{"formula": "ordered Cs0.25K0.75Cl", "sg": "Cmmm", "case": "+4.5% biaxial (010) strain at constant perpendicular cell length", "xc": "PET-OMAD-S (machine-learned potential)", "remark": "without LO-TO splitting", "top zone-centre optical mode [cm-1]": 146}
{"formula": "Lu2S2Se", "sg": "Immm", "xc": "PET-MAD-S 1.6 (machine-learned potential)", "remark": "without LO-TO splitting", "top zone-centre optical mode [cm-1]": 308}
{"formula": "CO2", "sg": "P42/mnm", "xc": "PBEsol+D3", "remark": "without LO-TO splitting", "top zone-centre optical mode [cm-1]": 2365, "experimental value": "CO2 (alpha-CO2 (cubic), Pa-3): highest zone-centre phonon 2344 cm⁻¹ (film, 65 K, infrared transmission spectroscopy)"}
{"formula": "K2ThBr6", "sg": "P-31m", "case": "+2% uniaxial strain along [11-20]", "xc": "HSE06+D3(BJ)", "remark": "without LO-TO splitting", "top zone-centre optical mode [cm-1]": 181}